Computed values

Li3HF2 (P-3m1) by DFT-PBEsol -> computed minimum vertical band gap 5.498 eV
AlHRbSb (No. 160) by DFT-PBEsol -> computed electronic band gap 1.78 eV
omega-tungsten diboride by SevenNet-l3i5 (machine-learned potential) -> mean atomic volume 9.3 Å³ per atom; vs measured: volume 8.91 Å³/atom (diffraction)
KNa2P (Fm-3m) by PBEsol+D3(BJ) -> hole eff. mass (directional harmonic avg.) 0.350 m_0, modulus of rigidity (Hill average) 20.84 GPa, Hill Young's modulus E<sub>H</sub> 50.09 GPa, elastic stiffness constant C<sub>11</sub> 49.13 GPa, elastic stiffness constant C<sub>12</sub> 17.38 GPa
CaBiO2I (I4mm) by SOGGA11 (remark: without LO-TO splitting) -> highest optical phonon frequency at Γ 430 cm⁻¹
chalcopyrite silver aluminium sulfide (No. 122), -1% axial strain in the [001] direction by DFT-r2SCAN -> mean atomic volume 21.2 Å³ per atom; vs measured: unstrained AgAlS2 (I-42d): volume 20.80 Å³/atom (diffraction)
AgInY<sub>2</sub> (No. 123) by vdW-DF3-opt1 -> mean atomic volume 24.3 Å³ per atom
MgO<sub>2</sub>Zn (No. 15) by DD-RSH-CAM -> computed electronic band gap 5.29 eV; vs measured: Mg0.5Zn0.5O (alloy): band gap 4.5 eV (film)
PbSe<sub>3</sub>TeZn<sub>3</sub> (No. 6) by BEEF-vdW (remark: doubtful: the result may have an error that comes from the set-up or the analysis; without LO-TO splitting) -> highest optical phonon frequency at Γ 196 cm⁻¹
MgPb<sub>2</sub>S<sub>4</sub>Sn (No. 25) by SCAN+rVV10 (remark: doubtful: it includes the strain energy of another functional's geometry) -> ΔE<sub>f</sub> -0.79 eV atom⁻¹
HfO<sub>6</sub>Pt<sub>2</sub> (No. 162) by SCAN -> ΔE<sub>f</sub> -1.75 eV atom⁻¹
Mg6SeSTe4 (C2/m) by DFT-r2SCAN -> mean atomic volume 23.8 Å³ per atom